CHGNet 0.3.0 (machine-learned potential) run on Ga₃AlO₆ (Cm), [001] axis strained uniaxially by +3% finished: volume per atom = 11 A^3/atom
DFT-PBE run on Na₂PbZnBr₆ (P4/mmm), at 1.5 gigapascals finished: volume per atom = 34 A^3/atom
AM05 run on Hg₄SeTe₃ (R3m), [0001] axis strained uniaxially by -0.5% finished: volume per atom = 34 A^3/atom
DFT-PBEsol run on LaGdCuO₄ (Cmmm) finished: volume per atom = 13 A^3/atom
CHGNet 0.3.0 (machine-learned potential) run on ScGaAl₂O₆ (R3), +1.2% (10-10) biaxial strain finished: volume per atom = 10 A^3/atom
DFT-PBEsol run on LiLu₄AlSe₈ (F-43m), +2.4% (110) biaxial strain finished: volume per atom = 26 A^3/atom
AM05 run on sulfur (S) (Pm-3m), [111] axis strained uniaxially by +1% (remark: doubtful: the k-mesh, or the interpolation on it, may be too coarse) finished: volume per atom = 16 A^3/atom; vs measured: unstrained S (Fddd): volume = 25.32 Å³/atom (diffraction)
PET-MAD-S 1.6 (machine-learned potential) run on monoclinic lithium metaborate, -0.5% (001) biaxial strain finished: volume per atom = 9 A^3/atom; vs measured: unstrained LiBO2 (P21/c): volume = 9.26 Å³/atom (diffraction)
AM05 run on CoNiSnSi (P4mm), -0.5% (001) biaxial strain finished: volume per atom = 13 A^3/atom
DFT-r2SCAN run on CdZnSSe (P3m1) finished: volume per atom = 24 A^3/atom
DFT-r2SCAN run on Ga₂TeS (Fmmm) finished: volume per atom = 26 A^3/atom
PET-OMat-S (machine-learned potential) run on Pb₂CGe (P3m1) finished: volume per atom = 26 A^3/atom
DFT-PBE run on CdCu (Amm2) finished: volume per atom = 18 A^3/atom
DFT-PBEsol run on hafnia (HfO₂) (P4₂/nmc), -1.6% (001) biaxial strain finished: volume per atom = 11 A^3/atom; vs measured: unstrained HfO2 (P21/c): volume = 11.53 Å³/atom (diffraction)
DFT-r2SCAN run on NiCO3 (R-3c), spins ferromagnetic finished: volume per atom = 9 A^3/atom; vs measured: NiCO3 (R-3c): volume = 8.98 Å³/atom (diffraction)
MACE-MPA-0 (machine-learned potential) run on TiNbAl₆ (C2/m) finished: volume per atom = 16 A^3/atom